At the DFT (r2SCAN) level, AuGa2Te4 in I4/m shows a magnetization M of 0.00 Bohr magnetons per atom. At the DFT (r2SCAN) level, Sr3Mg4Hg2Ge6 in I4/mmm shows an E_f of -0.44 eV atom⁻¹. In experiments on SnSe (Fm-3m), the volume is 27.27 Å³/atom (diffraction). According to DFT (r2SCAN), α-tin monoselenide in Pnma has a cell volume per atom of 28.4 Å3/atom. At the r2SCAN+U level, LiBaMnO3 in Cmcm shows a cell volume per atom of 12.8 Å3/atom. At the DFT (r2SCAN) level, WO(PO4) in Pnma shows an E_f of -2.30 eV atom⁻¹. At the r2SCAN+rVV10 level, TlHg2SbTe4 in C2 shows a magnetization M of 0.00 Bohr magnetons per atom. As measured, HgTe (F-43m) has a volume of 33.70 Å³/atom (diffraction). According to DFT (r2SCAN), rock-salt HgTe in Fm-3m has a cell volume per atom of 28.2 Å3/atom. According to r2SCAN+rVV10, ZnHfO2F2 in P2/c has a magnetization M of 0.00 Bohr magnetons per atom.